HSE06 run on AsIn8P7 in R3m finished: calculated smallest direct gap = 1.077 eV
r2SCAN+D3(BJ) run on Ga2Li2Se3Te in C2, under biaxial strain of -2% in the (010) plane finished: calculated smallest direct gap = 2.525 eV
GW (G₀W₀@PBEsol) run on BrCs2IORb2 in I4mm finished: calculated smallest direct gap = 2.538 eV
HSE06 run on SrCaGe2TeS3 in Pm finished: calculated smallest direct gap = 1.671 eV
r2SCANh run on AlBN2 in Pmc2_1, under biaxial strain of +1% in the (001) plane finished: calculated smallest direct gap = 5.867 eV
HSE06 run on CsH2N in Cm, +2% biaxial strain in the (100) plane, other dimensions held finished: calculated smallest direct gap = 3.078 eV, energy relative to the unstrained cell = 0.918 meV/atom, mean in-plane stress, positive in tension = 0.457 GPa
HSE06 run on rutile GeO2 in P42/mnm, +4.5% shear strain between [001] and [100] finished: calculated smallest direct gap = 3.831 eV, energy relative to the unstrained cell = 9.269 meV/atom, shear stress = 7.094 GPa; vs expt.: unstrained GeO2 (rutile, P42/mnm): optical gap 5.35 eV (direct-allowed transition)
evGW0@r2SCAN run on AlAs2B2P in Imm2, [010] axis strained uniaxially by -2% finished: calculated smallest direct gap = 2.084 eV
TASK run on cubic cadmium sulfide in F-43m, [001] axis strained uniaxially by -1% finished: calculated smallest direct gap = 2.581 eV; vs expt.: unstrained CdS (sphalerite, F-43m): band gap 2.42 eV (298 K)
r2SCAN+SOC run on Cd4BeS5 in I-4m2 finished: calculated smallest direct gap = 1.806 eV
TASK run on H4In3S4Tl in P1 finished: calculated smallest direct gap = 2.183 eV
HSE06 run on silver aluminum selenide in P4_2/m finished: calculated smallest direct gap = 3.719 eV; vs expt.: AgAlSe2 (chalcopyrite, I-42d): band gap 2.55 eV
r2SCANh run on RbPt2Se3 in R-3m finished: calculated smallest direct gap = 1.690 eV
HSE06 run on indium niobate in I4_1md finished: calculated smallest direct gap = 3.746 eV
GFN1-xTB (tight binding) run on BP in P-6m2, -1% uniaxial strain along [1-100] finished: calculated smallest direct gap = 0.735 eV; vs expt.: BP (F-43m): smallest direct gap 4.25 eV (film, photo- and electroreflectance)
DSH run on LuTeF in R-3m finished: calculated smallest direct gap = 2.015 eV
HSE06+D3 run on CaTc2O8 in P-3m1 (remark: doubtful: it relaxed to a cell whose proportions differ from the given one's by over 8%) finished: calculated smallest direct gap = 5.052 eV
PBE0 run on CaF4Rb2 in I4/mmm finished: calculated smallest direct gap = 8.757 eV, shear modulus (Hill average) = 18.90 GPa, Young's modulus (Hill average) = 48.52 GPa, elastic constant C11 = 80.17 GPa, elastic constant C12 = 13.31 GPa, elastic constant C13 = 19.93 GPa
r2SCAN+D4 run on CdMgSSe in P3m1, under 3 GPa pressure finished: calculated smallest direct gap = 1.855 eV
DD-r2SCANH run on baddeleyite-type NOTa, under biaxial strain of -1% in the (001) plane finished: calculated smallest direct gap = 3.483 eV; vs expt.: unstrained NOTa (P21/c): smallest direct gap 2.67 eV (powder, optical)
r2SCANh run on CuFSrTe in P4/nmm, [100] axis strained uniaxially by -1.2% finished: calculated smallest direct gap = 2.501 eV
ωB97X run on Mg2S3Zn in Cc, lattice parameters set to Mg2ZnSe3 values finished: calculated smallest direct gap = 7.862 eV
r2SCAN+D3(BJ) run on Mg2Se3Sr in Immm finished: calculated smallest direct gap = 2.654 eV
HSE06 run on NO2SrTa in P4mm, lattice parameters set to BaTaNO2 values (remark: doubtful: two programs disagree under PBEsol) finished: calculated smallest direct gap = 2.881 eV; vs expt.: unstrained NO2SrTa (tetragonal perovskite, I4/mcm): band gap 2.1 eV (powder, diffuse reflectance)
PBEsol run on Al2GaP3 in Cmc2_1 finished: calculated smallest direct gap = 1.722 eV
HSE06 run on Mg3CdTe4 in P-43m, at 2 GPa finished: calculated smallest direct gap = 2.884 eV; vs expt.: Mg3CdTe4 (alloy, F-43m): band gap 2.8 eV (film)
HSE06 run on Cd3MgSe4 in I-42m finished: calculated smallest direct gap = 1.986 eV
HSE06+D3(BJ) run on silicon phosphide in C2/m finished: calculated smallest direct gap = 1.302 eV; vs expt.: SiP (Cmc21): band gap 1.71 eV
r2SCAN run on carbon subsulfide in Cmce, under 0.5 GPa pressure finished: calculated smallest direct gap = 2.187 eV
r2SCANh run on B2 cesium iodide finished: calculated smallest direct gap = 5.117 eV; vs expt.: band gap 6.2 eV
mTASK run on BaO9Sn2Sr2Ti in P3m1 finished: calculated smallest direct gap = 4.340 eV
HSE06 run on AgAs2CuSr2 in P-6m2 finished: calculated smallest direct gap = 0.536 eV, hole mass (harmonic mean over directions) = 0.092 m_e